Calculated properties

GaAl4N5 (space group I4/m), Hg substituting for Ga, 1 in 4
functional: r2SCAN+rVV10
remark: doubtful: the moment doesn't fit the electron count, so bands are partly filled on this k-mesh
calculated widest gap near the Fermi level: 2.773 eV
calculated gap between filled and empty levels: 0.000 eV

Zr3Ta2WC6 (zirconium tantalum tungsten carbide) (space group P1, #1)
functional: DFT (PBEsol)
lattice constant a: 3.202 Å
lattice constant b: 6.410 Å
lattice constant c: 7.147 Å

ordered Hf1.5Zr0.5Ti2Al3 (space group Imm2, #44)
functional: r2SCAN meta-GGA
density of states within about 0.4 eV of the Fermi level: 0.563 states/eV per atom
energy of mixing from Hf2Ti2Al3 and Zr2Ti2Al3 in the P6/mmm structure: 0.532 meV/atom

Au4SiSb11Se12 (space group Cm, #8)
functional: r2SCAN meta-GGA
density of states within about 0.4 eV of the Fermi level: 0.310 states/eV per atom

Mo3S3SeTe2 (space group Cm, #8), isolated sheet, 2 layers
functional: rVV10
remark: doubtful
mean electron mass: 0.76 electron masses

(010)-oriented intermetallic Fe2Pt3 surface (space group Fdd2, #43), 12.9 Å film
functional: DFT (PBEsol)
remark: doubtful: the cells may differ in a second way, such as a distortion that only some of them made, so their differences needn't come from the stated change
net moment: 1.44 μB per atom

TaNbSi3C5 (space group P3m1, #156), hafnium-on-tantalum substitution (Hf(Ta)), 1 in 4
functional: r2SCAN+SOC
density of states within about 0.4 eV of the Fermi level: 0.288 states/eV per atom

ordered AlP0.2Sb0.8 (space group I-4, #82), neutral aluminum vacancy defect (Vac(Al)) (next to 4 Sb), 40-atom cell
functional: PBEsol+D3(BJ)
remark: doubtful: the moment doesn't fit the electron count, so bands are partly filled on this k-mesh
net spin moment of the cell: 0.748 μB
largest spin moment on one atom: 0.050 μB

intermetallic CoCuSn3 (space group P6_3mc, #186)
functional: MACE-MPA-0 (machine-learned potential)
bulk modulus: 79 GPa

(100)-oriented ordered MgSn0.5Si0.5P2 surface (space group I-4, #82), 5.8 Å film
functional: N12-SX
electron affinity: 3.52 eV

AmSb (space group R-3m), Pb substituting for Sb, 1 in 14
functional: MS-PBEl
remark: doubtful: it includes the strain energy of another functional's geometry
substitution energy: 1.32 eV

Pd5AuAs (palladium gold arsenide) (space group P4/mmm, #123), neutral gold vacancy defect (Vac(Au)), 28-atom cell
functional: rMS-RPBEl
density of states within about 0.4 eV of the Fermi level: 0.671 states/eV per atom

IrAl6Si2 (iridium aluminum silicide) (space group P-62m, #189), (10-10) slab, 11.5 Å film
functional: HSE06 hybrid DFT
density of states within about 0.2 eV of the Fermi level: 0.186 states/eV per atom

MgSb2 (magnesium antimonide) (space group Cmce, #64)
functional: sX-LDA
calculated band gap: 0.00 eV

Sc2Ni6B (scandium nickel boride) (space group Fm-3m, #225), (111) slab, 4.3 Å film
functional: DFT-LDA
calculated band gap: 0.00 eV

intermetallic La6IrSn2 (space group P-62m, #189)
functional: r2SCAN+SOC
density of states within about 0.2 eV of the Fermi level: 1.265 states/eV per atom

(11-20)-oriented cesium dibromoiodide surface (space group R-3m, #166), 16.1 Å film
functional: MACE-MPA-0 (machine-learned potential)
surface energy: 0.08 J/m²

Ca2AgN (calcium silver nitride) (space group Cmcm, #63)
functional: PET-MAD-S 1.6 (machine-learned potential)
shear modulus (Hill average): 26.96 GPa
Young's modulus (Hill average): 69.18 GPa
Poisson's ratio (Hill average): 0.283
longitudinal speed of sound in a polycrystal: 4.658 km/s
transverse speed of sound in a polycrystal: 2.562 km/s
elastic Debye temperature: 311.0 K

CsInBiH (cesium indium bismuth hydride) (space group P3m1, #156), (11-20) slab, 9.5 Å film
functional: r2SCAN meta-GGA
ionization potential: 3.85 eV

LiCuRuBr6 (lithium copper ruthenium bromide) (space group R3, #146)
functional: r2SCAN+rVV10
remark: doubtful: it includes the strain energy of another functional's geometry
energy of formation: -0.91 eV per atom

intermetallic Y2Pt4ZnGa3 (space group C222, #21), indium-on-gallium substitution (In(Ga)) (8-fold site), 1 in 9
functional: DFT (PBEsol)
substitution energy: 0.43 eV

AgCNS (space group Pnnm, #58), selenium-on-nitrogen substitution (Se(N)), 25% Se
functional: MS-B86bl
remark: doubtful
calculated widest gap near the Fermi level: 0.632 eV
observed: AgCNS (C2/c): band gap = 3.4 eV (powder, nanostructure, diffuse reflectance)

intermetallic Hf2MnRh (space group P4/mmm, #123)
functional: PET-OMat-S (machine-learned potential)
lowest optical phonon at the zone centre (negative if imaginary): 82.58 cm⁻¹

ordered Cs2Te1.5Se1.5 (space group P1, #1)
functional: DFT (PBEsol)
calculated band gap: 0.70 eV